DFT-LDA predicts that Rb3P [P63/mmc] has an electronic density of states near the Fermi level (within about 0.2 eV) of 0.438 states/eV per atom.
DFT (PBEsol) predicts that B2NP [P-4m2, #115] (-1.5% biaxial strain parallel to (110)) (remark: without LO-TO splitting) has a top zone-centre optical mode of 994 cm^-1.
DFT (PBEsol) gives Rb3CsBr3I [Amm2, #38] a polycrystalline shear modulus in the Voigt-Reuss-Hill approximation of 6.08 GPa, a Young's modulus (Voigt–Reuss–Hill average) of 15.71 GPa, a highest zone-center phonon frequency of the computed cell of 92.81 cm^-1, a formation energy referenced to the Cmmm phases of Rb4Br3I and Cs4Br3I of 5.120 meV atom⁻¹, a Poisson's ratio (Voigt–Reuss–Hill average) of 0.292 and a polycrystalline longitudinal sound velocity of 2.409 km/s.
DSH gives Ba2WO5 (barium tungsten oxide) [Pnma, #62] (uniaxial [001] strain of +2%) a theoretical smallest valence-to-conduction band gap at the same k-point of 5.548 eV. Experiment gives unstrained Ba2WO5 (Pnma) a band gap of 3.9 eV (powder, UV-vis diffuse reflectance).
GW (G0W0 from r2SCAN) gives Te [P3_121, #152] (uniaxial [0001] strain of +0.5%) a theoretical bandgap of 0.99 eV. In experiments on unstrained Te (P3221), the band gap is 0.33 eV.
DFT (PBEsol) gives SrMgAl4 intermetallic [Cmmm, #65] an a of 4.629 angstrom, a lattice constant b of 7.978 angstrom, a cell parameter along the c axis of 7.108 angstrom, a theoretical density of 2.781 g/cm³, a mean distance to the closest neighbouring atom of 2.846 angstrom and a mean nearest-neighbour (NN) distance of magnesium for a coordination number of 12 of 3.035 angstrom.
r2SCAN+D3(BJ) gives YGa2AlN4 (yttrium gallium aluminum nitride) [Pmm2, #25] a formation enthalpy of -1.07 eV per atom.
DFT (PBEsol) gives InAl4N5 [R-3m] (at 12 GPa) a lowest zone-center optical phonon frequency (negative if imaginary) of 128.6 cm^-1, an average κ_L at room temperature of 28.87 W/mK, a lattice thermal conductivity perpendicular to the c axis at room temperature of 34.64 W/mK, a lattice contribution to the c-axis thermal conductivity at room temperature of 17.34 W/mK and a direction-averaged lattice contribution to the thermal conductivity at room temperature with every element isotopically pure of 28.92 W/mK.
DFT (PBEsol) predicts that Na2YBiSe4 (sodium yttrium bismuth selenide) [P2/m, #10] (remark: without LO-TO splitting) has a top zone-centre optical mode of 199 cm^-1.
PET-OMat-S (machine-learned potential) predicts that PdCaGeSi2 [I4mm, #107] has a mean atomic volume of 18.8 Å³ per atom.
MACE-MPA-0 (machine-learned potential) gives Cs2Rb2TlBr5 (cesium rubidium thallium bromide) [C2, #5] a formation enthalpy of -1.72 eV per atom.
PBEsol+D3(BJ) gives Ga2AsBi [R3m, #160] an electronic density of states near the Fermi level (within about 0.2 eV) of 0.114 states/eV per atom.